Calculated properties

With GGA-PBE, we obtain for GdGeSn [I$\bar{4}$m2] a mean atomic volume of 26.0 Å³ per atom.

With SevenNet-l3i5 (machine-learned potential), we obtain for Zn$_{4}$Se$_{2}$TeS [Pm] ((1+1) SL) a mean atomic volume of 24.3 Å³ per atom.

Calculations on FeNi2 [P-6m2] with GGA-PBE yield a mean atomic volume of 11.2 Å³ per atom.

Calculations on Na$_{2}$O [Pn$\bar{3}$m] with GGA-PBEsol yield a mean atomic volume of 20.9 Å³ per atom. When Na2O (Fm-3m) is measured, the volume is 14.25 Å³/atom (diffraction).

With LDA, we obtain for TaNbW2Mo2 [Aem2] (2 + 2 superlattice) a mean atomic volume of 15.9 Å³ per atom.

With PET-OMAD-S+D3(BJ) (machine-learned potential), we obtain for Ga4PAs2Sb [Amm2] a mean atomic volume of 22.7 Å³ per atom.

Calculations on CdHgZn$_{2}$Se$_{4}$ [P3m1] ((1+1) SL) with Stillinger-Weber (force field) yield a mean atomic volume of 25.2 Å³ per atom.

Calculations on Pb$_{2}$HfZrO$_{6}$ [P4mm] ((1+1) SL) with GGA-PBEsol yield a mean atomic volume of 14.2 Å³ per atom.

With MACE-MPA-0+D3(BJ) (machine-learned potential), we obtain for WMoSe$_{4}$ [P$\bar{6}$m2] a mean atomic volume of 20.5 Å³ per atom.

Calculations on In$_{2}$AlGaN$_{4}$ [I$\bar{4}$] ((1+1) SL) with GGA-PBE yield a mean atomic volume of 13.4 Å³ per atom.

Calculations on Cu$_{4}$TiS$_{4}$ [I$\bar{4}$2m] with PET-OMAD-S (machine-learned potential) yield a mean atomic volume of 16.7 Å³ per atom.

Calculations on AlGaSb$_{2}$ [P3m1] ((2+2) SL) with GGA-PBEsol yield a mean atomic volume of 28.9 Å³ per atom.